DFT results

crystal  space group  system  measured  functional  remark  result
Ca2ScOsO6  P21/c  at 300 K  -  DFT (r2SCAN)  -  cubic forces at classical thermal displacements percent of harmonic 15; four phonon percent of heat carrying phonons scattering 7; tunnelling percent of conductivity 7
GaRhS3  Pnma  -  -  DFT (r2SCAN)  -  rms displacement at 298 K (S, a) 0.091 Å; rms displacement at 298 K (S, b) 0.081 Å; rms displacement at 298 K (S, c) 0.092 Å
SrAu$_{2}$S$_{4}$O$_{16}$  No. 70  -  -  DFT (r2SCAN)  -  electronic permittivity 2.94; ionic permittivity 2.63; refractive index 1.71; birefringence 0.408; reflectance below the gap 0.069; electronic polarisability 34.8 Å³ per formula unit
lithium niobite (LiNbO$_{2}$)  -  -  -  DFT (r2SCAN)  -  band edge's slope at 300 K (valence edge at a fixed lattice) 0.06 meV/K; band edge's zero point shift (valence edge at a fixed lattice) 66 meV; band edge's shift at 300 K (valence edge at a fixed lattice) 73 meV
La2MoO6  I41/acd  Mo 3d5/2 core level  -  hybrid DFT (HSE06)  -  binding energy from the valence band top 229.18 eV
nickel orthotitanate  No. 227  at 600 K  -  r2SCAN+U  -  median free path (heat carriers) 51 nm; median speed (heat carriers) 3.7 km/s; median lifetime (heat carriers) 11 ps
cadmium(II) telluride  No. 181  at 300 K  CdTe (F-43m): thermal conductivity = 7.5 W/(m K) (300 K), thermal conductivity = 0.06 W/(cm K) (300 K)  r2SCAN+rVV10  -  lattice thermal conductivity (a) 1.2 W/(m K); lattice thermal conductivity (b) 1.2 W/(m K); lattice thermal conductivity (c) 1.4 W/(m K)
In$_{3}$SbS$_{6}$  No. 11  holes in the valence band  -  r2SCAN + SOC  -  Seebeck coefficient at 600 K (doping 1e+18 per cm³) 703 μV/K; Seebeck coefficient at 600 K (doping 1e+19 per cm³) 505 μV/K; Seebeck coefficient at 600 K (doping 1e+20 per cm³) 308 μV/K; Seebeck coefficient at 600 K (doping 1e+21 per cm³) 128 μV/K
Mo$_{2}$Hf  No. 227  -  -  DFT (r2SCAN)  -  vibrational free energy (50 K) 31 meV/atom; vibrational free energy (100 K) 27 meV/atom; vibrational free energy (200 K) 9 meV/atom; vibrational free energy (298 K) -19 meV/atom; vibrational free energy (600 K) -151 meV/atom; vibrational free energy (1000 K) -385 meV/atom
AuLa$_{4}$LiO$_{8}$  No. 65  at 300 K  -  DFT (r2SCAN)  -  cubic forces at classical thermal displacements percent of harmonic 16; four phonon percent of heat carrying phonons scattering 11; tunnelling percent of conductivity 9
GaSr$_{3}$Na$_{3}$P$_{4}$  No. 186  at 600 K  -  r2SCAN+rVV10  -  lattice thermal conductivity 0.87 W/(m K); isotopically pure lattice thermal conductivity 0.87 W/(m K); lattice thermal conductivity in 100 nm grains 0.75 W/(m K); lattice thermal diffusivity 0.54 mm²/s; isochoric heat capacity 1.62 MJ/(m³ K); heat capacity weighted anharmonic linewidth percent of frequency 7.3
Sr$_{5}$As$_{4}$  No. 64  n-type carriers  -  r2SCAN + SOC  The undoped crystal's own electrons and holes change the coefficient by 10 μV/K or more up to 10¹⁸ per cm³ at 600 K and up to 10¹⁹ at 900 K, and the second set's often at heavier doping and lower temperature too. Those values hang on the gap, and on giving electrons and holes the same relaxation time. r2SCAN usually makes a gap too narrow. HSE06 gives these bands a gap of 1.03 eV  Seebeck coefficient at 600 K (doping 1e+18 per cm³) -544 μV/K; Seebeck coefficient at 600 K (doping 1e+19 per cm³) -541 μV/K; Seebeck coefficient at 600 K (doping 1e+20 per cm³) -346 μV/K; Seebeck coefficient at 600 K (doping 1e+21 per cm³) -151 μV/K
6R-PbI2  R-3m  electrons  -  HSE06 + SOC  -  Seebeck coefficient at 300 K (doping 1e+18 per cm³) -444 μV/K; Seebeck coefficient at 300 K (doping 1e+19 per cm³) -253 μV/K; Seebeck coefficient at 300 K (doping 1e+20 per cm³) -101 μV/K; Seebeck coefficient at 300 K (doping 1e+21 per cm³) -16 μV/K
CaCu2O4  I41/a  at 600 K  -  DFT (r2SCAN)  -  median free path (heat carriers) 25 nm; median speed (heat carriers) 3.6 km/s; median lifetime (heat carriers) 6.4 ps
BeZnGe$_{2}$N$_{4}$  No. 82  holes in the valence band  -  r2SCAN + SOC  -  highest power factor over relaxation time (300 K) 20 ×10¹⁰ W/(m K² s); highest power factor over relaxation time (600 K) 62 ×10¹⁰ W/(m K² s); highest power factor over relaxation time (900 K) 99 ×10¹⁰ W/(m K² s)
titanium digermanide  No. 180  -  -  DFT (r2SCAN)  without LO-TO splitting  highest zone-center phonon 277 cm⁻¹
GeB$_{2}$O$_{3}$F$_{2}$  No. 157  -  -  r2SCAN+rVV10  -  theoretical least direct gap 5.82 eV
LaBi2O4I  P4/mmm  -  -  DFT (r2SCAN)  -  rms displacement along one axis at 0 K (La) 0.033 Å; rms displacement along one axis at 0 K (Bi) 0.031 Å; rms displacement along one axis at 0 K (O) 0.058 Å; rms displacement along one axis at 0 K (I) 0.046 Å
BiB$_{2}$O$_{4}$F  No. 145  at 300 K  -  DFT (r2SCAN)  -  frequency below which heat is carried in 100 nm grains (50%) 55 cm-1; frequency below which heat is carried in 100 nm grains (90%) 478 cm-1
ScAlCO  P63mc  at 600 K  -  DFT (r2SCAN)  -  frequency below which heat is carried in 100 nm grains (50%) 173 cm-1; frequency below which heat is carried in 100 nm grains (90%) 365 cm-1
CuNdSb$_{2}$  No. 129  -  -  DFT (r2SCAN)  -  electron phonon coupling lambda 0.43; three lowest branches share of lambda 32 %; superconducting temperature without 4f moments 0.28 K; superconducting temperature anisotropic without 4f moments 0.41 K; superconducting temperature by McMillan's formula without 4f moments 0.34 K; superconducting temperature by Allen and Dynes formula without 4f moments 0.35 K
silicon sesquitelluride  No. 162  at 600 K  -  r2SCAN+rVV10  -  cubic forces at classical thermal displacements percent of harmonic 27; four phonon percent of heat carrying phonons scattering 9; tunnelling percent of conductivity 12
AgScP2S6  P-31c  holes  -  HSE06 + SOC  -  highest power factor over relaxation time (300 K) 19 ×10¹⁰ W/(m K² s); highest power factor over relaxation time (600 K) 28 ×10¹⁰ W/(m K² s); highest power factor over relaxation time (900 K) 31 ×10¹⁰ W/(m K² s)
InYSe$_{2}$  No. 160  -  -  r2SCAN+rVV10  -  mean phonon frequency (Y) 141 cm-1; mean phonon frequency (In) 46 cm-1; mean phonon frequency (Se) 124 cm-1
La4O4SeS2  Amm2  at 600 K  -  DFT (r2SCAN)  -  frequency below which heat is carried (50%) 55 cm-1; frequency below which heat is carried (90%) 167 cm-1
dorallcharite (TlFe$_{3}$S$_{2}$O$_{14}$H$_{6}$)  -  -  -  r2SCAN+U  -  rms displacement along one axis at 0 K (Tl) 0.040 Å; rms displacement along one axis at 0 K (Fe) 0.042 Å; rms displacement along one axis at 0 K (H) 0.137 Å; rms displacement along one axis at 0 K (S) 0.043 Å; rms displacement along one axis at 0 K (O) 0.062 Å
BaTiSi3O9  P-6c2  -  refractive index = 1.78 (benitoite, at 589 nm, mean over polarisations), size of the birefringence = 0.047 (benitoite, single crystal, at 589 nm)  DFT (r2SCAN)  -  electronic permittivity 3.13; ionic permittivity 7.33; refractive index 1.77; birefringence 0.047; reflectance below the gap 0.077; electronic polarisability 18.6 Å³ per formula unit
C$_{13}$H$_{14}$Cl$_{2}$CoN$_{2}$  No. 44  -  -  r2SCAN+rVV10  -  highest phonon frequency 3452 cm-1; highest longitudinal phonon frequency at gamma 3452 cm-1; mean phonon frequency 1145 cm-1; Debye temperature of the mean phonon frequency 2197 K; widest phonon gap 1400 cm-1; zero point energy 213.0 meV/atom
Ba$_{3}$Ge$_{6}$O$_{9}$N$_{4}$  No. 143  at 600 K  -  DFT (r2SCAN)  -  frequency below which heat is carried (50%) 38 cm-1; frequency below which heat is carried (90%) 174 cm-1
tetraindium tritelluride  No. 58  -  -  r2SCAN+rVV10 and r2SCAN  -  strongest infrared line 102 cm-1; strongest infrared line's intensity 200 km/mol; total infrared intensity 1519 km/mol; highest polar longitudinal frequency 205 cm-1
HfSr$_{4}$O$_{6}$  No. 167  at 600 K  -  DFT (r2SCAN)  -  lattice thermal conductivity 1.7 W/(m K); isotopically pure lattice thermal conductivity 1.7 W/(m K); lattice thermal conductivity in 100 nm grains 1.5 W/(m K); lattice thermal diffusivity 0.67 mm²/s; isochoric heat capacity 2.54 MJ/(m³ K); heat capacity weighted anharmonic linewidth percent of frequency 6.4
wurtz-kesterite FeAg$_{2}$SiS$_{4}$  -  -  -  DFT (r2SCAN)  without LO-TO splitting  highest zone-center phonon 510 cm⁻¹